Q: What does PBEsol give for the (100) face of Pt8PdCu2 (C2/m) (13.4 Å thin film)?
A: The workfunction is 5.19 eV.

Task: estimate the r²SCAN result for Pb incorporated on the Ti sublattice (Pb_{Ti}) (site 3 of 3) in Hf2Zr2Ti3N7 (R3m) (doped with 11.1% lead).
Answer: density of states within about 0.4 eV of the Fermi energy 0.340 states/eV per atom

Q: What does PET-OMAD-S (machine-learned potential) give for KRb3AuBr2Cl (Pm)?
A: The bulk modulus B is 14 GPa.

Task: estimate the r²SCAN result for a neutral Mo-on-Pt antisite in MoCo4Pt (F-43m) (24-atom cell, from the pure elements).
Answer: defect formation enthalpy ΔH_f -0.06 eV

Q: What does MACE-MPA-0+D3(BJ) (machine-learned potential) give for Sr3SSe2 (Immm)?
A: The volume per atom is 29.0 Å³/atom.

Q: What does TM give for W incorporated on the Sn sublattice (W_{Sn}) in RuSn2 (I4/mcm) (doped with 25% tungsten)?
A: The density of states within about 0.4 eV of the Fermi energy is 0.596 states/eV per atom.

Task: estimate the HSE06 result for Mn9Si2Ge (P-3m1).
Answer: computed E_gap 0.00 eV

Q: What does PBEsol give for silver selenate (Ag2SeO4) (Fddd) (remark: doubtful: it relaxed to a cell whose proportions differ from the given one's by over 8%)?
A: The volume per atom is 14.5 Å³/atom.
Experiment gives Ag2SeO4 (Fddd) a volume of 14.60 Å³/atom (diffraction).

Q: What does PBEsol give for a neutral missing Sn atom (V_{Sn}) (site 1 of 3) in Rh6BSn4 (P63/mmc) (44-site supercell)?
A: The density of states within about 0.4 eV of the Fermi energy is 0.455 states/eV per atom.

Q: What does HISS give for the (110) surface of Mo2RhNi (Pmmm) (11.0 Å film)?
A: The workfunction is 4.94 eV.

Task: estimate the PBEsol result for neutral H at an interstitial site (H_{i}) in rubidium copper trichloride (RbCuCl3) (C2/c) (relative to the pure elements, supercell of 40 atoms).
Answer: defect formation enthalpy ΔH_f -0.38 eV

Task: estimate the HSE06 result for Rh substituting for Cu in delafossite ScCuO2 (R-3m) (1 in 13) (remark: doubtful: it includes the strain energy of another functional's geometry).
Answer: ΔE_sub 2.03 eV

Q: What does DSH give for vanadium incorporated on the Cr sublattice in ScAgH4Cr2O10 (P-1) (1 in every 6 substituted) (remark: doubtful)?
A: The computed maximum bandgap in the neighbourhood of the Fermi energy is 2.845 eV.

Q: What does HSE12 give for a sheet of In2Sb2Se3Te3 (C2/m) (2 layers)?
A: The ionization energy is 5.72 eV.

Task: estimate the HSE06 result for Sc4Al3N7 (Cm).
Answer: computed maximum bandgap in the neighbourhood of the Fermi energy 1.642 eV and computed E_gap (HOMO-LUMO) 1.642 eV

Q: What does LDA give for macedonite (lead titanate)?
A: The computed maximum bandgap in the neighbourhood of the Fermi energy is 1.754 eV and the computed E_gap (HOMO-LUMO) is 1.754 eV.

Task: estimate the SevenNet-0 (machine-learned potential) result for Mg3PdAu5Zn3 (Imm2) (remark: doubtful: it relaxed to a cell whose proportions differ from the given one's by over 8%).
Answer: bulk modulus B 96 GPa

Task: estimate the PBEsol result for N incorporated on the B sublattice (N_{B}) in ruthenium monoboride (RuB) (P-6m2) (doped with 25% nitrogen).
Answer: density of states within about 0.4 eV of the Fermi energy 0.420 states/eV per atom

Q: What does optB88-vdW give for Sb incorporated on the Ge sublattice (Sb_{Ge}) in YPdZnGe2 (I-4m2) (1 in every 10 substituted) (remark: doubtful: it includes the strain energy of another functional's geometry)?
A: The ΔE_sub is 0.62 eV.

Q: What does HSE06+D3(BJ) give for Sn incorporated on the Ga sublattice (Sn_{Ga}) (site 4 of 8) in ordered GaTe0.375Se0.375S0.25 (Cm) (1 in every 16 substituted)?
A: The computed maximum bandgap in the neighbourhood of the Fermi energy is 0.393 eV and the computed E_gap (HOMO-LUMO) is 0.000 eV.

Q: What does SOGGA give for the (100) surface of YFe2GeP (I4mm) (7.7 Å film) (remark: doubtful)?
A: The density of states within about 0.2 eV of the Fermi energy is 0.779 states/eV per atom, the spin polarization near the Fermi level is 0.69 % and the largest atomic spin magnetic moment is 1.636 Bohr magnetons.

Task: estimate the LDA result for V2MoRu3 (P4/mmm) (remark: doubtful: it includes the strain energy of another functional's geometry).
Answer: E_f -0.12 eV per atom

Task: estimate the r2SCAN+SOC result for the (110) face of W5As4 (I4/m) (6.8 Å thin film).
Answer: density of states within about 0.2 eV of the Fermi energy 0.625 states/eV per atom

Q: What does BEEF-vdW give for the (010) surface of MnRh3Pt (P21/m) (7.6 Å film) (remark: not the ground state)?
A: The total magnetic moment per atom is 0.66 μ_B/atom.